First-principles data

Task: estimate the vdW-DF-cx result for brookite titania (space group Pbca).
Answer: calculated minimum direct band gap 2.332 eV
When it is measured, the band gap is 3.2 eV (brookite, direct).

Q: What does mBJ give for Li2TaNbO6 (space group P4/m)?
A: The calculated minimum direct band gap is 3.421 eV.

Task: estimate the GGA-PBE result for ordered Ga0.75Al0.25N (space group Cm) (-3% isotropic strain within the (010) plane).
Answer: calculated minimum direct band gap 2.458 eV
Experimentally, Ga0.75Al0.25N (alloy, P63mc) has a band gap of 3.95 eV (film, 106 nm, 300 K, spectroscopic ellipsometry).

Q: What does rSCAN give for Rb2CaZnF6 (space group P4/mmm)?
A: The calculated minimum direct band gap is 6.699 eV.

Task: estimate the GGA-PBE result for NaGaSi2O6 (space group C2/c) (+2.25% uniaxial strain along [100]).
Answer: calculated minimum direct band gap 4.091 eV

Task: estimate the HSEsol result for a sheet of MgCl2.
Answer: calculated minimum direct band gap 7.437 eV

Task: estimate the HSE06@PBE result for Ge2Si (space group C2/m) (at 2 GPa).
Answer: calculated minimum direct band gap 1.657 eV

Task: estimate the LDA+U result for ferroelectric orthorhombic hafnium dioxide.
Answer: calculated minimum direct band gap 4.359 eV
As measured, HfO2 (monoclinic, P21/c) has a smallest direct gap of 5.61 eV (powder, 300 K, diffuse reflectance).

Q: What does HSE06+D3(BJ) give for LuCuNCl (space group P3m1)?
A: The calculated minimum direct band gap is 3.824 eV.

Task: estimate the PBEsol+D3 result for ordered Mg0.5Cd0.5S (space group R3m).
Answer: calculated minimum direct band gap 2.027 eV

Q: What does RPBE give for ScAlN2 (space group P3m1)?
A: The calculated minimum direct band gap is 3.242 eV.

Task: estimate the HSE06@PBE result for Zn2CdHgSe4 (space group P-42m).
Answer: calculated minimum direct band gap 1.127 eV

Q: What does GGA-PBEsol give for a sheet of WMoO6 (+1.6% biaxial strain in its plane) (remark: doubtful)?
A: The calculated minimum direct band gap is 2.571 eV.

Q: What does HSE give for Sc2GaAlO6 (space group P-6m2) (+1.5% isotropic strain within the (10-10) plane)?
A: The calculated minimum direct band gap is 4.960 eV.

Q: What does GGA-PBE give for oldhamite (calcium sulphide)?
A: The calculated minimum direct band gap is 3.178 eV.
In experiments on it, the smallest direct gap is 5.3 eV.

Q: What does HSE give for SrCaTi2O6 (space group Amm2)?
A: The calculated minimum direct band gap is 3.956 eV.

Q: What does rev-vdW-DF2 give for ordered Sc0.6In0.4N (space group Immm)?
A: The calculated minimum direct band gap is 1.056 eV.

Task: estimate the GGA-PBE result for magnesium aluminum oxide (space group R3m) (-1.5% isotropic strain within the (0001) plane).
Answer: calculated minimum direct band gap 4.476 eV

Q: What does LDA (VWN) give for NaTaN2 (space group R-3m)?
A: The calculated minimum direct band gap is 1.823 eV.

Q: What does HSE06@PBE give for α-quartz germanium oxide (space group P3221) (under uniaxial strain of -0.75% in the [1-100] direction)?
A: The calculated minimum direct band gap is 5.342 eV.
In the lab, unstrained GeO2 (hexagonal, quartz type, P3121) shows a band gap of 6.6 eV.

Q: What does r²SCAN give for Na2TaSbO6 (space group R-3)?
A: The calculated minimum direct band gap is 3.389 eV.

Task: estimate the GGA-PBEsol result for HfZrGe2O8 (space group C222).
Answer: calculated minimum direct band gap 3.101 eV

Q: What does mBJ give for LuGa3O6 (space group Cm)?
A: The calculated minimum direct band gap is 4.499 eV.

Q: What does HSE give for Al6Se7 (space group P21/m) (+2% isotropic strain within the (100) plane) (remark: doubtful: the step to a band edge, which was taken from another method's bands, may not hold here)?
A: The calculated minimum direct band gap is 0.577 eV.

Task: estimate the vdW-DF2 result for ordered Ge0.5Si2.5N4 (space group Pm) (+1.6% isotropic strain within the (001) plane).
Answer: calculated minimum direct band gap 4.179 eV

Task: estimate the GGA-PBEsol result for ScAlBN3 (space group P3m1).
Answer: calculated minimum direct band gap 2.685 eV

Q: What does revPBE give for ordered Ge0.25Si0.75 (space group P-4m2)?
A: The calculated minimum direct band gap is 0.755 eV.

Q: What does HSE06@PBE give for RbLaSn2O6 (space group P4/mmm)?
A: The calculated minimum direct band gap is 3.463 eV.

Q: What does GGA-PBE give for boron subphosphide (space group R-3m) (under uniaxial strain of -0.5% in the [0001] direction)?
A: The calculated minimum direct band gap is 2.496 eV.

Q: What does r²SCAN give for an ultrathin sheet of MoSeTe?
A: The calculated minimum direct band gap is 1.335 eV.

Task: estimate the r²SCAN result for ordered Sn0.5Si0.5O2 (space group P-3m1).
Answer: calculated minimum direct band gap 2.547 eV

Task: estimate the HSE06@PBE result for ordered Ga0.5Al0.5N (space group P3m1) ((0001) in-plane biaxial strain of +2%, no out-of-plane cell relaxation).
Answer: calculated minimum direct band gap 3.592 eV